Computed values

orthorhombic Ca$_{24}$Mg$_{7}$CdO$_{32}$ (space group Fmmm) / r2SCAN0 / computed band gap: 6.70 eV
LaAgCdAs2 (space group P3m1) / r2SCAN+rVV10 / density: 7.06 g/cm³ / energy above competing phases: -12 meV/atom / cohesive energy: 3.80 eV/atom
La6Au2N (space group P21/c), (10-3) surface / r2SCAN / surface energy: 0.81 J/m2
tetragonal GdCuSb$_{2}$ (space group P4/nmm), (101)-oriented surface / r2SCAN / surface energy: 0.79 J/m2
Nb6Pd7 (space group R-3m), (10-14) surface / r2SCAN / work function: 4.14 eV
rhombohedral La$_{3}$BiO$_{6}$ (space group R$\bar{3}$) / r2SCAN / density: 6.61 g/cm³ / energy above competing phases: 56 meV/atom / cohesive energy: 6.17 eV/atom
Fe2Ni5 (space group C2/c) / r2SCAN / volume: 10.9 Å³/atom
Fe3CoAl4 (space group P4/mmm) / PBEsol (remark: the magnetic order is undecided) / magnetic moment: 0.23 μB/atom
La3GaSe2 (space group Fddd), neutral Ga vacancy / r2SCAN+rVV10 / change of the net moment by a vacancy: 0.00 μB
HfTi2N4 (space group Cmcm), interstitial He / r2SCAN / change of the cell's net moment with one He atom added: 0.00 μB
BaAg2GeTe4 (space group I222) / HSE06 / computed least direct gap: 0.11 eV / density: 5.84 g/cm³ / energy above competing phases: 8 meV/atom
triclinic ordered Hf$_{0.75}$Zr$_{0.25}$O$_{2}$ (space group P$\bar{1}$) / r2SCAN / electronic permittivity by r2SCAN: 4.62
triclinic IrP$_{3}$O$_{9}$ (space group P$\bar{1}$) / HSE06 / computed least direct gap: 4.28 eV / computed band gap with spin-orbit coupling: 4.10 eV
rhombohedral MgHf$_{2}$Ni$_{9}$ (space group R$\bar{3}$m), (02$\bar{2}$1)-oriented surface / r2SCAN / surface energy: 2.21 J/m2
rock-salt YAs (space group Fm-3m), (100) surface / r2SCAN / work function: 3.93 eV
monoclinic Ge$_{23}$O$_{44}$(CO$_{4}$) (space group C2), compare: mixture / RPBE against the same mixture relaxed again / energy in RPBE above the mixture of its competing phases: -41 meV per atom
2H-tungsten(IV) sulfide (space group P6$_{3}$/mmc), (0001)-oriented surface / r2SCAN+rVV10 / surface energy: 0.19 J/m2
monoclinic NiPdGe$_{2}$ (space group P2$_{1}$/m) / r2SCAN / volume: 14.7 Å³/atom
orthorhombic Nd$_{3}$Cu$_{4}$Ge$_{4}$ (space group Immm), (011)-oriented surface / PBEsol / surface energy: 1.32 J/m2
tetragonal Cs$_{4}$TlBr$_{6}$ (space group P4/mnc) / r2SCAN+rVV10 / computed band gap: 0.15 eV
vysotskite (palladium monosulfide) / HSE06 / computed least direct gap: 1.06 eV [lab value: band gap = 1.6 eV]
trigonal Sn$_{2}$As$_{2}$Se$_{5}$ (space group P$\bar{3}$m1), (01$\bar{1}$3)-oriented surface / r2SCAN+rVV10 / surface energy: 0.24 J/m2
tetragonal Ni$_{5}$AsSe$_{2}$ (space group I4/mmm) / r2SCAN / volume: 14.9 Å³/atom
orthorhombic Y$_{6}$Co$_{2}$Hg (space group Immm) / r2SCAN / volume: 25.3 Å³/atom
monoclinic beryllium diphosphide (BeP$_{2}$) (space group C2/c), Ti-on-P substitution / the study of a defect (r2SCAN, against HSE06's band edges) / defect's formation energy in mid-gap, under the growth that favours it: 4.19 eV
hexagonal LaVGe$_{3}$ (space group P6$_{3}$/mmc) / r2SCAN+rVV10 / magnetic moment: 0.00 μB/atom
La2Ga2Si (space group Cmcm), (010) surface / r2SCAN+rVV10 / surface energy: 0.73 J/m2
cubic Ba$_{2}$CaSeO$_{6}$ (space group Fm$\bar{3}$m) / r2SCAN+U, scaled to measurement / energy of Mn²⁺'s emission from r2SCAN+U: 2.43 eV
rhombohedral moly disulfide, (0001)-oriented surface / band alignment (HSE06, as a correction to r2SCAN+rVV10) / margin for making hydrogen at pH 7 by HSE06: -0.16 eV / margin for making oxygen at pH 7 by HSE06: 0.17 eV / limiting margin for splitting neutral water by HSE06 at the most stable face: -0.16 eV
monoclinic NbTe2 (space group C2/m) / rev-vdW-DF2 / volume: 26.2 Å³/atom [lab value: volume = 26.20 Å³/atom (diffraction)]
cubic Ti$_{7}$Rh (space group Im$\bar{3}$m) / r2SCAN / density: 5.52 g/cm³ / energy above competing phases: 68 meV/atom / cohesive energy: 4.96 eV/atom / states at Fermi level: 0.91 per eV per atom
tetragonal CsLiSe (space group P4/nmm) / r2SCAN / density: 4.15 g/cm³ / energy above competing phases: -25 meV/atom / cohesive energy: 2.98 eV/atom